Crystal, Symmetry, Method, Remark, Result, experiment
monoclinic TiO, C2/m, r2SCAN+U, -, largest atomic moment 0.74 μB; magnetisation 0.00 T, -
LaAcAg2As4, Cm, r2SCAN+rVV10, -, formation energy -0.94 eV/atom, -
Zn2Ni3F15, P1, r2SCAN+U, the magnetic order is undecided, largest atomic moment 0.94 μB; magnetisation 0.05 T; lead of parallel spins over the best other order 0.0 meV per magnetic atom, -
langasite-type La3Zn3Ge2SbO14, -, HSE06 hybrid DFT, -, volume 13.7 Å³/atom, La3Zn3Ge2SbO14 (C2): volume = 13.53 Å³/atom (diffraction)
Na2AgPO4, I-4, HSE06 hybrid DFT, -, calculated least direct gap 4.23 eV, -
Y2Au3Si, Cm, r2SCAN meta-GGA, -, bulk modulus 110 GPa, -
sodium bismuth tetrafluoride (NaBiF4), Pmn21, HSE06 hybrid DFT, -, formation energy -2.58 eV/atom, -
Ni6SiSe2, I4mm, r2SCAN meta-GGA, -, formation energy -0.32 eV/atom, -
Sc2Tl, P63/mmc, DFT (PBE), -, volume 23.4 Å³/atom, -
HgPdS2, C2/m, r2SCAN+rVV10, -, density 7.37 g/cm³; energy above competing phases 27 meV/atom; cohesive energy 3.16 eV/atom, -
Hg3Ga4Se9, C2, r2SCAN+rVV10, -, calculated band gap 1.10 eV, -
Lu2HfO4F2, P-3m1, HSE06 hybrid DFT, -, volume 11.9 Å³/atom, -